Computed values

We ran PET-OMat-S+D3(BJ) (machine-learned potential) on MgB2SeS3 (space group Cm) (+2.25% biaxial strain in the (100) plane) and found that its volume is 17.8 Å³ per atom. We ran GGA-PBEsol on HfSb2 (space group I4/mcm) (remark: doubtful) and found that its phonon-limited resistivity at 300 K is 57.6 μΩ cm. When AgGaO2 (space group I-42d) (uniaxial [110] strain of +2.4%, laterally clamped) is calculated with HSE, the calculated band gap is 1.65 eV. Experiment gives unstrained AgGaO2 (3-layer polytype, R-3m) a band gap of 2.5 eV (powder, diffuse reflectance). We ran optB86b-vdW on L12 HfPt3 (space group Pm-3m) and found that its calculated band gap is 0.00 eV. We ran r²SCAN on Nb4Se3S (space group P-6m2) (remark: without LO-TO splitting) and found that its highest zone-center phonon is 370 cm⁻¹. When Mg3CuGa2Al3 (space group P-62m) is calculated with r2SCAN+SOC, the formation energy is -0.17 eV per atom. We ran r²SCAN on Zr3Ti3CoSe2 (space group P-62m) and found that its lattice constant a is 7.159 Å, its lattice constant c is 3.503 Å, its density is 6.773 g/cm³ and its mean distance to the nearest neighbour is 2.630 Å. When ScSeF (space group C2/m) (+0.75% equibiaxial strain in (001)) is calculated with PBEsol0, the calculated band gap is 3.32 eV. We ran r²SCAN on Pt5GaP (space group P4/mmm) and found that its lowest optical phonon at the zone centre (negative if imaginary) is 57.62 cm⁻¹. When Sr2OPo (space group P4/nmm) is calculated with GGA-PBEsol, the bulk modulus is 44 GPa. When KNbO3 (space group Amm2) (-1.6% equibiaxial strain in (010)) is calculated with r2SCAN+D3(BJ)-ATM, the calculated band gap is 2.49 eV. When L12 FePd3 (space group Pm-3m) is calculated with vdW-DF-cx, the lowest optical phonon at the zone centre (negative if imaginary) is 146.7 cm⁻¹. When Cd5SSe3Te (space group R3m) is calculated with HSE (remark: without LO-TO splitting), the highest zone-center phonon is 276 cm⁻¹. When In3AlSb4 (space group R3m) is calculated with DD-r2SCANH, the calculated band gap is 0.68 eV. When Mn2GaB6 (space group R-3m) is calculated with GGA-PBEsol, the lowest optical phonon at the zone centre (negative if imaginary) is 114.5 cm⁻¹. When DyCoSi3 (space group I4mm) is calculated with MACE-MPA-0 (machine-learned potential), the bulk modulus is 125 GPa. We ran GGA-PBEsol on MoAgZn2 (space group P4/mmm) and found that its volume is 14.7 Å³ per atom. When CaCdSn2O6 (space group Imm2) is calculated with SevenNet-0+D3(BJ) (machine-learned potential) (remark: without LO-TO splitting), the highest zone-center phonon is 718 cm⁻¹. We ran PET-OMAD-S (machine-learned potential) on TaZrN2 (space group Pmc21) and found that its shear modulus (Hill average) is 57.16 GPa, its Young's modulus (Hill average) is 157.0 GPa, its Poisson's ratio (Hill average) is 0.374, its longitudinal speed of sound in a polycrystal is 5.621 km/s, its transverse speed of sound in a polycrystal is 2.524 km/s and its elastic Debye temperature is 352.6 K. When zinc-blende HgTe is calculated with TM, the volume is 34.8 Å³ per atom. In experiments on HgTe (F-43m), the volume is 33.85 Å³/atom (diffraction). When In2Ga5Sb7 (space group R3m) is calculated with HSEsol, the volume is 29.7 Å³ per atom. We ran PET-OMat-S (machine-learned potential) on Ag2ZnGeTe4 (space group I-42m) and found that its volume is 31.6 Å³ per atom. When CuAl2AsSe2 (space group I-4m2) is calculated with GGA-PBEsol, the lowest optical phonon at the zone centre (negative if imaginary) is 56.96 cm⁻¹. When Ba2LuSbO6 (space group Fm-3m) is calculated with HSE, the calculated smallest direct gap is 5.405 eV. We ran GGA-PBEsol on Hf4GeC2S (space group P-6m2) and found that its density of states within about 0.2 eV of the Fermi level is 0.323 states/eV per atom, its shear modulus (Hill average) is 119.4 GPa, its Young's modulus (Hill average) is 291.7 GPa, its elastic constant C11 is 309.8 GPa, its elastic constant C12 is 88.12 GPa and its elastic constant C13 is 114.3 GPa. When Ag2LiAsTeSe3 (space group P1) is calculated with GGA-PBEsol, the formation energy is -0.21 eV per atom. When NaLi2O3 (space group R32) is calculated with r²SCAN, the electron effective mass is 0.69 electron masses. We ran r²SCAN on BaCaMg2 (space group P4/mmm) and found that its volume is 36.3 Å³ per atom. We ran SCAN on KLi2LaP2 (space group P-3m1) and found that its volume is 23.1 Å³ per atom. When NbWGe (space group P-62m) is calculated with GGA-PBEsol, the elastic constant C33 is 312.0 GPa, the elastic constant C44 is 132.8 GPa, the Poisson's ratio (Hill average) is 0.306, the longitudinal speed of sound in a polycrystal is 5.519 km/s, the transverse speed of sound in a polycrystal is 2.918 km/s and the elastic Debye temperature is 387.1 K. When NbS (space group Cmcm) is calculated with optB86b-vdW, the calculated band gap is 0.00 eV. When ZrFe4Au (space group F-43m) is calculated with r²SCAN (remark: without LO-TO splitting), the highest zone-center phonon is 356 cm⁻¹.